DFT results

Calculations on AlCr4CuSe8 [F-43m] (+1% uniaxial strain parallel to [110]) with GGA-PBEsol yield a net moment of 0.85 μB per atom.
Calculations on Be2Cd3Se4Te [R3m] (+3% uniaxial strain parallel to [0001]) with r²SCAN yield a volume of 25.5 Å³ per atom.
With r2SCAN+D3(BJ), we obtain for indium monoselenide (InSe) [C2/m] (-1% uniaxial strain parallel to [100]) (remark: doubtful: it relaxed to a cell whose proportions differ from the given one's by over 8%) a volume of 27.0 Å³ per atom.
Calculations on V2WZrC4 [C2/m] with r²SCAN yield a lattice constant a of 10.08 Å, a lattice constant b of 3.062 Å, a lattice constant c of 5.415 Å, a density of 8.579 g/cm³, a mean distance to the nearest neighbour of 2.091 Å and a β of the conventional cell of 99.98 °.
With AM05, we obtain for Ga4NAs2Bi [R3m] a density of states within about 0.2 eV of the Fermi level of 0.155 states/eV per atom.
With GGA-PBEsol, we obtain for Ni2CoFe5 [I4/mmm] (ε_biax = +1% in the (001) plane) a density of states within about 0.2 eV of the Fermi level of 0.896 states/eV per atom, a spin polarisation near the Fermi level of -39.91 %, a largest spin moment on one atom of 2.568 μB, an energy relative to the unstrained cell of 1.747 meV/atom and a mean in-plane stress, positive in tension of 2.683 GPa.
Calculations on hafnium nitride (HfN) [P6_3/mmc] with HSE yield a calculated band gap of 0.00 eV. In the lab, HfN (Fm-3m) shows a band gap of 0 eV (a metal, no gap).
Calculations on PtMn [P4/mmm] with HSE yield a calculated band gap of 0.00 eV. Experimentally, PtMn (P4/mmm) has a band gap of 0 eV (metallic, no gap).
Calculations on Re3S4Se2 [P3m1] with r2SCAN+D3(BJ) yield a lattice constant a of 3.291 Å, a lattice constant c of 18.76 Å, a density of 7.972 g/cm³ and a mean distance to the nearest neighbour of 2.428 Å.
Calculations on TiRaLi2Se4 [I-42m] with sX-LDA yield a volume of 25.5 Å³ per atom.
With PBEsol+DMFT, we obtain for Ni5Co2Fe2 [C2/m] a largest lasting moment of a d shell in the paramagnet of 2.174 μB and a largest instantaneous moment of a d shell of 2.552 μB.
With HSE, we obtain for Ti2In2O7 [C2/m] a shortest distance from Ti to its first shell of neighbours of 1.791 Å and a longest distance from Ti to its first shell of neighbours of 1.876 Å.
With GGA-PBEsol, we obtain for SrBaSi4 [P6/mmm] (keeping the BaCaSi4 lattice) a density of states within about 0.4 eV of the Fermi level of 0.475 states/eV per atom.
Calculations on Fe2Si [P-3m1] (spins ferromagnetic) with PBEsol+SOC yield a net moment of 0.66 μB per atom.
With r²SCAN, we obtain for Co5B2 [Cmmm] (remark: doubtful: it relaxed to a cell whose proportions differ from the given one's by over 8%) a density of states within about 0.2 eV of the Fermi level of 0.701 states/eV per atom, a spin polarisation near the Fermi level of -62.53 %, a largest spin moment on one atom of 2.139 μB and an orbital moment of the most magnetic element of 0.054 μB.
Calculations on SO3 [Cmcm] with r2SCANh yield a calculated smallest direct gap of 5.133 eV.
With r²SCAN, we obtain for AgPd2Mg [P4/mmm] a bulk modulus of 124 GPa.
Calculations on CTi2 [P-3m1] with GFN1-xTB (tight binding) yield a bulk modulus of 208 GPa.
Calculations on Al4CoFe3 [P4/mmm] (pressurized to 2 GPa) with WC yield a density of states within about 0.2 eV of the Fermi level of 0.866 states/eV per atom, a spin polarisation near the Fermi level of -66.70 % and a largest spin moment on one atom of 0.734 μB.
With PET-OMAD-S (machine-learned potential), we obtain for GaIn3TeSe2S [Cm] (ordered Cm structure with 0% unlike-atom pairs) (remark: doubtful: it includes the strain energy of another functional's geometry) an energy of formation of -0.44 eV per atom.
With GGA-PBEsol, we obtain for BiAgCuF8 [Cm] a calculated band gap of 0.00 eV.
With HSE, we obtain for InCdLiSe3 [Cm] a calculated band gap of 2.01 eV.
With r2SCAN+rVV10+SOC, we obtain for C10H9BrClNO2 [P21] a mean electron mass of 3.47 electron masses.
With GGA-PBEsol, we obtain for calcium nitride chloride (Ca2NCl) [R-3m] ([1-100], [11-20] shear strain component = +4.5%) (remark: doubtful) a mean electron mass of 0.56 electron masses.